Simulation summary

At the r2SCAN+rVV10 level, orthorhombic Pd3Se(001) in Cmcm shows a vacuum work function of 4.78 eV.

At the r2SCAN meta-GGA level, tetragonal Zr2V6Sb9 in P4/nmm shows a compression modulus of 80 GPa.

At the r2SCAN-L level, monoclinic CoNi3Si4 in P2_1/m shows a crystal density of 6.01 g/cm³ and a density of states at the Fermi level of 0.28 per eV per atom.

At the r2SCAN meta-GGA level, hexagonal Ti2Cr3Si(10-10) in P6_3/mmc (no spin) shows a γ_surf of 2.93 J m-2.

According to r2SCAN meta-GGA, the neutral V_N defect in triclinic Ba5Ti2N6 in P-1 (N-rich) has a formation energy E_f of 3.32 eV.

At the r2SCAN meta-GGA level, Ba4ZnO in R-3m (remark: the magnetic order is undecided) shows a net magnetization of 0.00 μB per atom.

At the r2SCAN meta-GGA level, CuPt-ordered Ga0.5Al0.5As in R3m shows an ion-clamped dielectric constant (r²SCAN) of 9.78.

According to r2SCAN meta-GGA, the (11-22) surface of Th5Pb4 in P63/mcm has a vacuum work function of 3.58 eV.

At the r2SCAN meta-GGA level, V36C24N in Pmm2 (no spin) shows a mean atomic volume of 9.7 Å³ per atom.

At the r2SCANh level, Ga8Nb7SbO32 in Cm shows a formation energy from the elements of -2.47 eV/atom.

When Ag2GeO3 (phase not stated) is measured, the band gap is 1.8 eV. At the GGA-PBEsol level, orthorhombic Ag2GeO3 (silver metagermanate) in P2_12_12_1 shows a computed band-gap energy of 0.20 eV.

At the RPBE level, cubic ZrCu4Ag in F-43m shows a RPBE adsorption energy difference ΔE_Cl − ΔE_OH of -0.539 eV.

At the r2SCAN meta-GGA level, monoclinic Mn6Fe7 in Cm shows a formation energy from the elements of 0.29 eV/atom.

At the GGA-PBEsol level, hexagonal ThRu3Si2 in P6/mmm shows a net magnetization of 0.00 μB per atom.

According to r2SCAN meta-GGA, the neutral V_Ca defect in tetragonal Ca4Sb2Te in I-42d (Ca-rich) has a formation energy E_f of 3.43 eV.

According to r2SCAN meta-GGA, the (100) surface of Mg3InN in Pm-3m (remark: on the Mg2N side of (100), nearest to Mg and N) has an activation barrier Ea for dissociative adsorption of H2(g) calculated with the r2SCAN functional of 0.61 eV, an energy of dissociatively adsorbed H2 with adjacent fragments, using the r²SCAN functional of -0.66 eV and an ETS(H2 dissociation, r²SCAN) of 0.61 eV.

According to HSE06 hybrid DFT, orthorhombic BiAlSe3 in Ama2 has a computed direct band gap of 2.52 eV and a computed Eg (with SOC) of 1.59 eV.

According to HSE06 hybrid DFT, monoclinic aluminum orthoniobate has a computed direct band gap of 5.47 eV, a computed Eg (with SOC) of 5.22 eV, a crystal density of 4.36 g/cm³ and a decomposition energy ΔEd (compound minus competing phases) of -31 meV atom⁻¹.

According to r2SCAN+rVV10, triclinic In24ReAs7Se24 in P1 has a formation energy from the elements of -0.50 eV/atom.

According to r2SCAN meta-GGA, orthorhombic HoNiSi in Pnma has a formation energy from the elements of -0.86 eV/atom.

According to r2SCAN+rVV10, monoclinic Sc6Se5 in C2/m has a formation energy from the elements of -1.64 eV/atom.

Experiment gives HfGeTe4 (Cmc21) a band gap of 0.6 eV (UV-vis-NIR absorption). At the QSGW level, orthorhombic HfGeTe4 in Cmc2_1 shows a computed band-gap energy of 1.01 eV.

At the r2SCAN+D4 level, orthorhombic HSiAsO3 in Pnma shows a modulus of rigidity of 15 GPa and a tensile modulus of 36 GPa.

At the the study of doping limits (r2SCAN, against HSE06's band edges) level, orthorhombic CaB2C6 in Fmm2 shows an n-type doping limit below the CBM of -0.59 eV, an EF − EV at the p-type doping limit of 0.50 eV and a larger of the n-type and p-type doping limits of 0.50 eV.

At the r2SCAN meta-GGA level, cubic ScRh3 in Pm-3m shows a modulus of rigidity of 92 GPa and a tensile modulus of 240 GPa.

At the r2SCAN meta-GGA level, tetragonal CuGa2AsTe2 in I-4m2 shows a compression modulus of 60 GPa.

At the r2SCAN meta-GGA level, hexagonal Ta2CuGa3(10-10) in P6_3/mmc shows a γ_surf of 1.81 J m-2.

According to band alignment (HSE06, as a correction to r2SCAN+rVV10), rhombohedral CaHgO2(01-12) in R-3m has a CBM energy above the H⁺/H₂ level at pH 7 (HSE06) of 1.53 eV, an E(O₂/H₂O) − EV (HSE06, pH 7) of 1.07 eV and a min(HER margin, OER margin) at pH = 7 (HSE06, most stable surface) of 1.07 eV.

According to r2SCAN+rVV10, Ag2Al2TeSe3 in C2 has a compression modulus of 57 GPa.

At the r2SCAN meta-GGA level, tetragonal Fe3Co4Ga(112) in P4/mmm shows a vacuum work function of 4.82 eV.

At the HSE06 hybrid DFT level, orthorhombic Y2ZrO5 in Pnma shows a computed band-gap energy of 4.61 eV.

According to r2SCAN+rVV10, the (021) surface of Sr4Sn2Se9 in Pbam (remark: perhaps lowered by a distortion) has a γ_surf of 0.53 J m-2.